Ag1 Al1 S2 in Pna2$_1$, No. 33 by r²SCAN → incompressibility 69 GPa
Bi1 Ga1 O6 Se1 in P$\bar{3}$1c, No. 163 by r²SCAN → incompressibility 159 GPa
Co1 Mn5 in C2/m, No. 12 by r²SCAN → incompressibility 96 GPa
Mg4 N4 Zr1 in P$\bar{1}$, No. 2 by r²SCAN → incompressibility 113 GPa
In3 Pd2 in P$\bar{3}$m1, No. 164 by r²SCAN → incompressibility 106 GPa
Ag3 Cr1 F6 in R$\bar{3}$c, No. 167 by r2SCAN+U → incompressibility 39 GPa
Ca1 N1 Sr1 in P3m1, No. 156 by r2SCAN+rVV10 → incompressibility 32 GPa
As2 Ca2 Hg1 in Cmc2$_1$, No. 36 by r2SCAN+rVV10 → incompressibility 48 GPa
Ba2Cu4BiSb3 in P-4m2 by r²SCAN → incompressibility 62 GPa
Ce1 Mg1 Ni4 in F$\bar{4}$3m, No. 216 by r²SCAN → incompressibility 138 GPa
C$_{14}$H$_{14}$Mn$_2$N$_2$O$_{16}$P$_2$ in P$\bar{1}$, No. 2 by r2SCAN+rVV10 → incompressibility 38 GPa
Al1 C1 Nb1 Ti1 in P6$_3$mc, No. 186 by r²SCAN → incompressibility 168 GPa; vs experiment: Al1 C1 Nb1 Ti1 (alloy, P63/mmc): bulk modulus 183 GPa (synchrotron XRD in diamond anvil cell)